Simulation summary

| Crystal | Space group | System | experimental value | Theory | Remark | V/N [A^3/atom] |
|---|---|---|---|---|---|---|
| CoHgC4N4Se3S | P1 | - | - | r2SCANh | - | 21.9 |
| Ta2ZrSi3C6 | P3m1, #156 | - | - | DFT-r2SCAN | - | 12.6 |
| InGa3P3Sb | P3m1 | -1.6% biaxial strain in the (11-20) plane | - | DFT (LDA) | - | 22.5 |
| InAl4BP6 | P3m1, #156 | - | - | DFT-PBEsol | - | 19.8 |
| CrMn2Ga | Fm-3m, #225 | (001) biaxial strain, ε = +2.4% | - | DFT-PBEsol | doubtful | 11.6 |
| Bi2STeBr2 | P3m1, #156 | - | - | rVV10 | - | 33.0 |
| Cd5HgTe6 | P31m, #157 | - | - | DFT-r2SCAN | - | 35.3 |
| CsRbLiInH6 | P3m1, #156 | - | - | DFT-r2SCAN | - | 17.1 |
| Zn2Pb3S3Se2 | R-3m, #166 | - | - | PET-MAD-S 1.6 (machine-learned potential) | - | 23.1 |
| CuTiGe | I4/mmm, #139 | - | - | PET-OMat-S (machine-learned potential) | - | 14.7 |
| MgCl2 | P4_2/mnm, #136 | - | MgCl2 (P-3m1): volume 22.68 Å³/atom (diffraction) | DFT-HSE06 | - | 22.0 |
| V3WGa2C2 | P3m1, #156 | - | - | DFT-PBEsol | - | 12.0 |